First-principles data

r²SCAN run on tetragonal hafnium zinc germanide HfZnGe₂ in P4/nmm finished: average volume per atom = 16.9 Å^3/atom
r²SCAN run on milotaite (PdSbSe) finished: average volume per atom = 21.7 Å^3/atom [experiment: volume 21.08 Å³/atom (diffraction)]